DFT results

NaGe [Fd3̄m, #227]
functional: DFT-LDA
V/N: 20.3 Å^3/atom

ZrTi6N7 [C2/m]
functional: GFN1-xTB (tight binding)
lowest zone-center optical phonon frequency (negative if imaginary): 126.7 1/cm

Mn₄GaAlB₄ [Cmmm, #65]
functional: DFT (PBEsol)
longest Mn–neighbour distance in the first coordination sphere: 2.161 angstrom

Sr₂Fe₂OS₂F₂ [I4/mmm, #139], -1% [100] uniaxial strain
functional: PET-OMat-S (machine-learned potential)
V/N: 17.0 Å^3/atom
experiment: unstrained Sr2Fe2OS2F2 (I4/mmm): volume 16.32 Å³/atom (293 K, diffraction)

Co [Fm3̄m, #225]
functional: PW91
average DOS within approximately ±0.2 eV of the Fermi level: 1.189 states/eV per atom
mean carrier speed at the Fermi energy: 3.694 10⁵ m/s
spin polarization near EF: -73.74 %
highest spin moment of any atom: 1.716 μB
experiment: Co (cubic close-packed (fcc), nanocrystalline, Fm-3m): ordered moment 1.8 μB (film, 21.6 nm, for Co, 300 K, SQUID magnetometry)

SnS2, sheet
functional: DFT (PBE)
a: 3.694 angstrom
average distance from each atom to its closest neighbor: 2.595 angstrom
thickness t measured between outermost atomic centres: 2.956 angstrom

MgZnO₂ [P4/mmm, #123]
functional: DFT (PBEsol)
total energy with respect to the C2/m-ordered phase: -1.171 meV per atom

ScGaN2 [P4/mmm]
functional: DFT (PBE)
lowest zone-center optical phonon frequency (negative if imaginary): 70.45 1/cm

monoclinic HfO2 [P21/c]
functional: WC
calculated band gap Eg: 4.04 eV
experiment: band gap 5.8 eV (monoclinic)

Zn₂SSe [Pmc2₁, #26]
functional: DFT (PBEsol)
V/N: 20.8 Å^3/atom

GeSi₃C₃Sn [Cm, #8], (100)-plane biaxial strain: +0.5%
functional: r2SCAN meta-GGA
V/N: 13.9 Å^3/atom

Li2TaNbO6 [R3], +2.25% biaxial strain in the (11-20) plane
functional: DFT-LDA
me*: 0.95 m_0

MgHgTe₁₀ [C2/m, #12]
functional: DFT-LDA
average DOS within approximately ±0.4 eV of the Fermi level: 0.368 states/eV per atom

BaSr₃Si₄N₈ [Cm, #8], (001)-plane biaxial strain: -1.5%
functional: CHGNet 0.3.0 (machine-learned potential)
strain energy: 3.347 meV per atom
average of the two in-plane principal stresses (tension taken as positive): -2.553 GPa

K₂AgFeF₆ [Fm3̄m, #225]
functional: r2SCAN meta-GGA
remark: not the ground state
magnetic moment per atom: 0.50 Bohr magnetons per atom

KScF4 [I-4m2]
functional: revPBE
calculated minimum direct band gap: 6.245 eV

CoNi3Si4 [Pm]
functional: DFT (PBE)
average DOS within approximately ±0.2 eV of the Fermi level: 0.294 states/eV per atom

fluorite TiO₂ [Fm3̄m, #225]
functional: LAK
compression modulus: 289 GPa
experiment: TiO2 (rutile, P42/mnm): bulk modulus 210.6 GPa (298 K, Reuss value from single-crystal elastic constants)

ScBiAl₂O₆ [I4̄2m, #121]
functional: MACE-MPA-0 (machine-learned potential)
lowest zone-center optical phonon frequency (negative if imaginary): -236.5 1/cm

BiAlTa2Se8 [P2]
functional: PBE+D3(BJ)
density ρ: 7.139 g/cm3
average distance from each atom to its closest neighbor: 2.573 angstrom
a: 5.876 angstrom
b lattice parameter: 7.627 angstrom
cell parameter along the c axis: 6.382 angstrom
angle between the a and c axes of the conventional cell: 90.75 deg

HfTiSe₃Te, two-dimensional crystal
functional: DFT (PBEsol)
remark: doubtful
vacuum work function: 5.07 eV

ZnFeSe₂ [P4̄m2, #115], at the lattice parameters of MnFeSe₂
functional: rev-vdW-DF2
magnetic moment per atom: 0.66 Bohr magnetons per atom

LiScS₂ [R3̄m, #166], (0001)-plane biaxial strain: -1%
functional: DFT (PBE)
lowest zone-center optical phonon frequency (negative if imaginary): 186.3 1/cm

Cd₂SSe [P3m1, #156]
functional: DFT-LDA
calculated band gap Eg: 0.77 eV

CaMg₄Sc [F4̄3m, #216]
functional: r2SCAN meta-GGA
average DOS within approximately ±0.2 eV of the Fermi level: 0.721 states/eV per atom

AlBN₂ [P3m1, #156]
functional: DFT (PBEsol)
a: 2.851 angstrom
cell parameter along the c axis: 4.665 angstrom
density ρ: 3.327 g/cm3
average distance from each atom to its closest neighbor: 1.641 angstrom
shortest B–neighbor distance in the first coordination shell: 1.518 angstrom
longest B–neighbour distance in the first coordination sphere: 1.518 angstrom

PdSe₂ [Pa3̄, #205], (111)-plane biaxial strain: -1.5%
functional: r2SCAN meta-GGA
average DOS within approximately ±0.4 eV of the Fermi level: 0.544 states/eV per atom

InAlN2 [R3m]
functional: revTPSS
hole effective mass (harmonic mean over directions): 0.234 m_0

VNbCP [R3m, #160]
functional: DFT (PBE)
remark: without LO-TO splitting
highest-frequency Γ mode without LO–TO splitting: 618 1/cm

GeSiO₄ [C222₁, #20], +2% [001] uniaxial strain
functional: HSE06@PBE
calculated band gap Eg: 6.10 eV

CaSnTi₂O₆ [Amm2, #38]
functional: DFT (PBE)
hole effective mass (harmonic mean over directions): 1.128 m_0

CdAlS₂Cl [P2/m, #10]
functional: WC
formation energy: -0.82 eV/atom